1. monoclinic MnCu2SiS3Se in Cm, under 5 GPa: PBEsol largest atomic spin magnetic moment 4.040 μ_B
2. orthorhombic SnSrO3 in Imma, under 10 GPa: WC mean atomic volume 12.8 Å^3/atom; vs observed: SnSrO3 (Pnma) at ambient pressure: volume 13.07 Å³/atom (diffraction)